{"compound": "CdAsP", "space_group": "No. 24", "method": "DFT-HSE06", "calculated minimum direct band gap [eV]": 1.79}
{"compound": "MgZr4N6", "space_group": "P-1", "method": "DFT-HSE06", "calculated minimum direct band gap [eV]": 1.64, "crystal density [g/cm3]": 5.62, "E_compound − E_competing phases [meV per atom]": 38}
{"compound": "ZnBa3Te2S3", "space_group": "No. 176", "method": "DFT-HSE06", "calculated minimum direct band gap [eV]": 1.27}
{"compound": "Al2LiPS2", "space_group": "No. 119", "method": "DFT-r2SCAN", "calculated minimum direct band gap [eV]": 2.83}
{"compound": "TaAg3Te4", "space_group": "No. 215", "method": "DFT-HSE06", "calculated minimum direct band gap [eV]": 2.32, "calculated E_g (with SOC) [eV]": 1.80}
{"compound": "MgBeSe2", "space_group": "I-42d", "method": "DFT-HSE06", "calculated minimum direct band gap [eV]": 3.65}
{"compound": "Si5C2N4", "space_group": "No. 157", "method": "DFT-HSE06", "calculated minimum direct band gap [eV]": 5.43, "crystal density [g/cm3]": 3.12, "E_compound − E_competing phases [meV per atom]": 27}
{"compound": "Th3N4 (trithorium tetranitride)", "space_group": "No. 220", "method": "DFT-HSE06", "calculated minimum direct band gap [eV]": 2.79, "crystal density [g/cm3]": 11.36, "E_compound − E_competing phases [meV per atom]": 111, "experiment": "Th3N4 (hexagonal, R-3m): density = 10400 kg/m³"}
{"compound": "ScTlS2", "space_group": "No. 166", "method": "DFT-HSE06", "calculated minimum direct band gap [eV]": 2.56}
{"compound": "CaSnB2O6", "space_group": "No. 148", "method": "DFT-HSE06", "calculated minimum direct band gap [eV]": 6.24, "calculated E_g (with SOC) [eV]": 5.88}
{"compound": "SnPrNaSe3", "space_group": "No. 44", "method": "DFT-HSE06", "remark": "4f levels left out", "calculated minimum direct band gap [eV]": 1.95, "calculated E_g (with SOC) [eV]": 1.64}
{"compound": "V3Mg2Ca2NaO12", "space_group": "No. 142", "method": "DFT-HSE06", "calculated minimum direct band gap [eV]": 5.13, "crystal density [g/cm3]": 3.45, "E_compound − E_competing phases [meV per atom]": -36}
{"compound": "Tl3AsSe3 (thallium arsenic selenide)", "space_group": "No. 160", "method": "DFT-HSE06", "calculated minimum direct band gap [eV]": 1.39, "experiment": "band gap = 1.3 eV"}
{"compound": "orthorhombic molybdic anhydride", "method": "DFT-HSE06", "calculated minimum direct band gap [eV]": 4.24, "experiment": "MoO3 (orthorhombic alpha-MoO3, Pnma): smallest direct gap = 3.2 eV (nanostructure, diffuse reflectance spectroscopy)"}
{"compound": "BaGeAs2O6", "space_group": "No. 164", "method": "DFT-HSE06", "calculated minimum direct band gap [eV]": 4.12, "crystal density [g/cm3]": 4.49}
{"compound": "pyrite-type CdSe2", "method": "DFT-HSE06", "calculated minimum direct band gap [eV]": 1.72}
{"compound": "CrTl2LiF6", "space_group": "No. 164", "method": "DFT-HSE06", "calculated minimum direct band gap [eV]": 4.92}
{"compound": "K2NiF6 (dipotassium hexafluoronickelate)", "space_group": "No. 225", "method": "DFT-HSE06", "calculated minimum direct band gap [eV]": 4.57}
{"compound": "Ta2LiNaO4", "space_group": "No. 164", "method": "DFT-HSE06", "calculated minimum direct band gap [eV]": 2.71}
{"compound": "Sn3WO6", "space_group": "C2/c", "method": "DFT-HSE06", "calculated minimum direct band gap [eV]": 2.88}
{"compound": "TbB3O6 (terbium metaborate)", "space_group": "No. 60", "method": "DFT-HSE06", "remark": "4f levels left out", "calculated minimum direct band gap [eV]": 7.28}
{"compound": "CuGe2O5", "space_group": "No. 26", "method": "DFT-HSE06", "calculated minimum direct band gap [eV]": 4.19, "crystal density [g/cm3]": 4.21, "E_compound − E_competing phases [meV per atom]": 33}
{"compound": "PdSe", "space_group": "P42/m", "method": "DFT-HSE06", "calculated minimum direct band gap [eV]": 0.71, "calculated E_g (with SOC) [eV]": 0.33, "crystal density [g/cm3]": 7.75, "experiment": "band gap = 0.2 eV (thermal gap), density = 7.8 g/cm³"}
{"compound": "Ge5Si3", "space_group": "P63mc", "method": "DFT-HSE06", "calculated minimum direct band gap [eV]": 0.74, "calculated E_g (with SOC) [eV]": 0.64, "crystal density [g/cm3]": 4.27, "E_compound − E_competing phases [meV per atom]": 28}
{"compound": "AlYN2", "space_group": "No. 152", "method": "DFT-r2SCAN", "calculated minimum direct band gap [eV]": 3.90}
{"compound": "Mg5LaSb9Se9S11", "space_group": "No. 8", "method": "DFT-HSE06", "calculated minimum direct band gap [eV]": 2.23, "calculated E_g (with SOC) [eV]": 1.94}
{"compound": "KTeO3", "space_group": "No. 225", "method": "DFT-HSE06", "calculated minimum direct band gap [eV]": 2.06}
{"compound": "CaSiN2 (calcium silicon nitride)", "space_group": "No. 122", "method": "DFT-HSE06", "calculated minimum direct band gap [eV]": 5.57, "experiment": "CaSiN2 (Pbca): optical gap = 4.5 eV (at an unstated temperature, by diffuse reflectance)"}
{"compound": "Sb3AsSe5S", "space_group": "No. 156", "method": "r2SCAN+rVV10", "calculated minimum direct band gap [eV]": 0.32}
{"compound": "SbNOF6", "space_group": "No. 146", "method": "DFT-HSE06", "calculated minimum direct band gap [eV]": 4.74}
{"compound": "Mg7Ge2Bi2", "space_group": "No. 227", "method": "DFT-HSE06", "calculated minimum direct band gap [eV]": 0.51, "calculated E_g (with SOC) [eV]": 0.00, "crystal density [g/cm3]": 4.32, "E_compound − E_competing phases [meV per atom]": 81}
{"compound": "IrMnSi3", "space_group": "No. 60", "method": "DFT-PBEsol", "calculated minimum direct band gap [eV]": 0.70}